compound, space group, case, measured, theory, result
tetragonal Co3Pt4Cu, "I4/mmm, No. 139", -, -, DFT (r2SCAN), mean atomic volume 13.6 Å³ per atom
natisite-type lithium titanosilicate, -, -, -, DFT (r2SCAN), ΔE_f -2.95 eV atom⁻¹
cubic FeBe4Si, "F-43m, No. 216", -, -, hybrid DFT (HSE06), theoretical lowest direct bandgap 1.43 eV
orthorhombic LuNiSi2, "Cmcm, No. 63", -, -, DFT (r2SCAN), bulk modulus 138 GPa
Cs2CuAs, Cmcm, -, -, DFT (r2SCAN), net spin moment 0.00 μB/atom
orthorhombic chloryl fluoride, "P2_12_12_1, No. 19", -, -, r2SCAN+rVV10, mass density 2.42 g/cm^3; E_compound − E_competing phases -5 meV/atom; energy of cohesion 2.29 eV atom⁻¹
rhombohedral LiLa2AsO6, "R-3, No. 148", -, -, DFT (r2SCAN), bulk modulus 128 GPa
tetragonal Cs2SrH4, "I4/mmm, No. 139", -, -, DD-RSH-CAM with spin-orbit coupling, theoretical band gap 5.44 eV
monoclinic Ba2Co2O5, "C2, No. 5", -, -, r2SCAN+U, maximum local magnetic moment 2.65 μ_B; J_s 0.00 T
orthorhombic MoBrCl3, "Immm, No. 71", -, -, HSEsol, ΔE_f -0.88 eV atom⁻¹
AlU3O6(OH)6, R-3, -, -, r2SCAN+U, net spin moment 0.00 μB/atom
tetragonal ScPaF8, "P4/mcc, No. 124", -, -, r2SCAN+rVV10, mean atomic volume 11.9 Å³ per atom
Ti3Ir, Pm-3m, -, Ti3Ir (Pm-3n): volume = 15.64 Å³/atom (diffraction), DFT (PBE), mean atomic volume 16.1 Å³ per atom
hexagonal sodium fluoride, "P6_3/mmc, No. 194", -, "NaF (Fm-3m): formation enthalpy = -136 kcal/mol, or -2.949 eV/atom (from solid metal and gaseous halogen)", hybrid DFT (HSE06), ΔE_f -2.78 eV atom⁻¹
monoclinic Mn2PSe, "C2, No. 5", -, -, r2SCAN+rVV10, mass density 4.16 g/cm^3; energy of cohesion 3.78 eV atom⁻¹; DOS(E_F) 0.298 per eV per atom
monoclinic Li4HgS3, "C2/m, No. 12", -, -, DFT (r2SCAN), net spin moment 0.00 μB/atom
orthorhombic LuTa4B5, "Cmcm, No. 63", -, -, DFT (PBE), mass density 12.76 g/cm^3; E_compound − E_competing phases 23 meV/atom; energy of cohesion 7.53 eV atom⁻¹; DOS(E_F) 0.35 per eV per atom
chalcopyrite CuAlS2, I-42d, -, band gap = 3.6 eV (chalcopyrite), DD-RSH-CAM with spin-orbit coupling, theoretical band gap 3.97 eV
orthorhombic PaOF3, "Cmmm, No. 65", -, -, hybrid DFT (HSE06), theoretical lowest direct bandgap 5.40 eV
monoclinic CuFeO(AsO4), "C2/c, No. 15", -, -, r2SCAN+U, "maximum local magnetic moment 4.00 μ_B; J_s 0.00 T; lowest energy among non-FM spin configurations, referenced to FM -52 meV per magnetic atom"
monoclinic Cs2SiS3, "C2/m, No. 12", -, -, r2SCAN+rVV10, net spin moment 0.00 μB/atom
Be9BO9N, P3m1, -, -, DFT (r2SCAN), net spin moment 0.00 μB/atom
TiBr3, Cmcm, bands: r2scan, -, constrained RPA (on r2SCAN's bands without spin), constrained-RPA on-site interaction U for the frontier d manifold 3.2 eV; Hund's exchange J_H of the frontier d bands from constrained RPA 0.38 eV; cRPA U/W ratio of the frontier d bands 3.14; ratio of the intersite electron-transfer energy cost to the hopping-induced orbital broadening 2.35
alpha-LiFeO2-type lithium indate, -, start: r²SCAN, -, G0W0 from r2SCAN, lowest direct QP gap from one-shot GW starting from r2SCAN 4.58 eV; direct QP gap minus fundamental QP gap (G_0W_0 from r2SCAN) 0.66 eV